Calculated properties

With r²SCAN, we obtain for aluminum orthoarsenate (AlAsO4) [I-4] a V/N of 16.3 Å^3/atom. Experimentally, AlAsO4 (P3121) has a volume of 13.61 Å³/atom (173 K, diffraction).

With r2SCAN+rVV10 fit to orders, Monte Carlo, we obtain for CrLiSe3V [R-3] (transition: Curie) a Curie temperature TC by total-energy mapping of 132 K.

Calculations on Ni5Be4P [R-3m] with r²SCAN yield a magnetic moment per atom of 0.00 μB per atom.

Calculations on ZnGeF6 [Fdd2] with HSE06 yield a V/N of 14.5 Å^3/atom.

With r²SCAN, we obtain for Fe2GeN3 [Cc] a mass density of 5.58 g/cm³, a formation energy ΔEcp relative to the most competing phases of 28 meV per atom and a cohesive energy of 4.71 eV/atom.

With PBEsol, we obtain for Te4Ti5 [I4/m] a V/N of 20.6 Å^3/atom. As measured, it has a volume of 21.65 Å³/atom (diffraction).

With r²SCAN, we obtain for AgBr3Hg [Cc] a mass density of 5.75 g/cm³, a formation energy ΔEcp relative to the most competing phases of 32 meV per atom and a cohesive energy of 1.96 eV/atom.

Calculations on CrLiO4Si [Imma] with r2SCAN+U yield a mass density of 4.04 g/cm³ and a formation energy ΔEcp relative to the most competing phases of 43 meV per atom.

With r2SCAN+rVV10, we obtain for As3K5Pb3 [Pnma] a magnetic moment per atom of 0.00 μB per atom.

Calculations on Al2NiTa5 [I4/mcm] with r²SCAN yield a magnetic moment per atom of 0.00 μB per atom.

With PBE, we obtain for LaPt2Si2 [P4/nmm] (no spin) a mass density of 10.50 g/cm³, a cohesive energy of 6.00 eV/atom and a density of states at the Fermi energy of 0.55 per eV per atom.

With HSE06, we obtain for ClLu3O4 [R-3m] a calculated E_gap of 5.76 eV.

With r2SCAN+U, we obtain for In3Li3Ni2O8 [F222] a calculated E_gap of 2.54 eV.

Calculations on dipotassium tetrafluorozincate (K2ZnF4) [I4/mmm] with r2SCAN+rVV10 yield a V/N of 15.0 Å^3/atom. Experimentally, it has a volume of 15.42 Å³/atom (diffraction).

With r²SCAN, we obtain for Bi2O3Se2Sr2 [C2] a magnetic moment per atom of 0.00 μB per atom.

With r²SCAN, we obtain for Cs3F5Pb [Pm] an E_form of -2.74 eV/atom.

Calculations on LiYCu2As2 [P-3m1] with r²SCAN yield an E_form of -0.82 eV/atom.

With r²SCAN, we obtain for B4Os2Re3V3 [P1] (spin-paired calculation) a bulk modulus B of 349 GPa.

Calculations on PdRb2Sb2 [Cmcm] with r2SCAN+rVV10 yield a mass density of 4.99 g/cm³, a formation energy ΔEcp relative to the most competing phases of -36 meV per atom and a cohesive energy of 2.91 eV/atom.

Calculations on rock-salt yttrium monosulphide with r2SCAN+D4 yield a V/N of 20.9 Å^3/atom. In experiments on it, the volume is 20.65 Å³/atom (diffraction).

Calculations on Co5Y [P-3m1] with r²SCAN yield an E_form of 0.03 eV/atom.

With HSE06, we obtain for K3P7 [P31m] a calculated direct gap Eg^dir of 2.33 eV.

Calculations on EuO3Y [P3m1] with the Hubbard-I limit (on PBEsol, with multiplets scaled to measurement) yield a valence of the f ion in the Hubbard-I limit of 3 and an energy cost of promoting an electron from the occupied bands into the f states within Hubbard-I of 3.3 eV.

With r2SCAN+rVV10, we obtain for ISV [P21/m] a V/N of 25.6 Å^3/atom.

With r²SCAN, we obtain for AlCr3Te8Zn2 [R-3m] a magnetic moment per atom of 0.00 μB per atom.

With r2SCAN+rVV10, we obtain for Cl2Mo3O8 [P1] a calculated E_gap of 2.04 eV.

With r2SCAN+U, we obtain for BaV2O5(OH) [P1] a largest atomic magnetic moment of 0.68 μB and a saturation magnetisation μ_0M_s of 0.00 T.

Calculations on BaCr2O4 [Fd-3m] with r2SCAN+U yield a mass density of 5.44 g/cm³. When BaCr2O4 (orthorhombic) is measured, the density is 4.9 g/cm³.

Calculations on K2CuMnF6 [Cmmm] with r2SCAN+U yield a V/N of 13.8 Å^3/atom.

With HSE06, we obtain for SiAsH [P213] a calculated direct gap Eg^dir of 3.00 eV.

With PBE, we obtain for AsGeNa6 [P-6m2] a mass density of 2.22 g/cm³, a formation energy ΔEcp relative to the most competing phases of 39 meV per atom, a cohesive energy of 1.86 eV/atom and a density of states at the Fermi energy of 0.43 per eV per atom.

With r²SCAN, we obtain for BaSmMn2O5 [P4/mmm] a V/N of 13.2 Å^3/atom.